Formula & Space group & experiment & Functional & Formation energy [eV per atom] \\
\hline
Hf2N2Te & P-3m1, No. 164 & - & DFT-r2SCAN & -1.63 \\
Pb3CuRu4O14 & R-3m, No. 166 & - & DFT-PBEsol & -1.07 \\
LiCu3MgSi2S7 & Cc & - & DFT-r2SCAN & -0.83 \\
orthorhombic CoSe2 & - & CoSe2 (phase not stated): formation enthalpy = -118.4 kJ/mol, or -0.409 eV/atom (298.15 K, direct synthesis calorimetry) & r²SCAN+rVV10 & -0.36 \\
Sr6Bi3O & Cmc2_1, No. 36 & - & r²SCAN+rVV10 & -1.36 \\
Mn4CoBi2 & I4/mcm, No. 140 & - & DFT-r2SCAN & -0.03 \\
Li3Ca3Nd3Mg16Zn4 & R3m, No. 160 & - & DFT-r2SCAN & -0.12 \\
BiMg2AlO6 & R3, No. 146 & - & DFT-HSE06 & -2.16 \\
Mg2V4B10F & C2/m & - & DFT-r2SCAN & -0.82 \\
Ba2Sr2ZnTiSb2O12 & R-3, No. 148 & - & r²SCAN+rVV10 & -2.68 \\
LiTiRhGe & F-43m, No. 216 & - & DFT-r2SCAN & -0.77 \\
Cs23AlTh12Se36 & Cm, No. 8 & - & HSEsol & -1.71 \\
AgAuSc2O4 & R-3m, No. 166 & - & DFT-r2SCAN & -2.46 \\
Zr2RuSb2 & R3m, No. 160 & - & DFT-r2SCAN & -0.71 \\
Cu2HgSnSe2S2 & C2, No. 5 & - & r²SCAN+rVV10 & -0.35 \\
Mg2GeSiN4 & Pc, No. 7 & - & r²SCAN+rVV10 & -1.10 \\
ramsdellite TiO2 & Pnma, No. 62 & TiO2 (phase not stated): formation enthalpy = -939.7 kJ/mol (298.15 K) & r²SCAN+U & -3.24 \\
Ho2LuRu2Si3 & Cmcm, No. 63 & - & DFT-r2SCAN & -0.94 \\
CsPd14AgBS2 & P1, No. 1 & - & DFT-PBEsol & -0.21 \\
ScCoRuSi & F-43m, No. 216 & - & DFT-r2SCAN & -0.63 \\
Cs8Mg3Cd9Te4S12 & Pc, No. 7 & - & r²SCAN+rVV10 & -1.13 \\
WMo2Te6 & Cm & - & r²SCAN+rVV10 & -0.23 \\
Li4HgCdSn2S8 & P1, No. 1 & - & r²SCAN+rVV10 & -0.90 \\
(As4S5)(S8)3 & P1, No. 1 & - & r²SCAN+D4 & -0.03 \\
La3Tl & Pm-3m, No. 221 & - & DFT-r2SCAN & -0.32 \\
Ag2Te & I4132 & Ag2Te (P21/c): formation enthalpy = -37.3 kJ/mol, or -0.129 eV per atom & r²SCAN+rVV10 & -0.05 \\
Cs7Rb & Fm-3m, No. 225 & - & DFT-r2SCAN & 0.00 \\
PtZr4C2Cl3 & C2/m, No. 12 & - & DFT-r2SCAN & -1.40 \\
WO2F & P4/mmm, No. 123 & - & DFT-r2SCAN & -2.34 \\
TiPt2Cd & Pmma, No. 51 & - & DFT-r2SCAN & -0.71 \\
MgIn9 & P2/m, No. 10 & - & r²SCAN+rVV10 & -0.03 \\
CsZr27Bi18N18 & P3m1, No. 156 & - & DFT-r2SCAN & -1.18 \\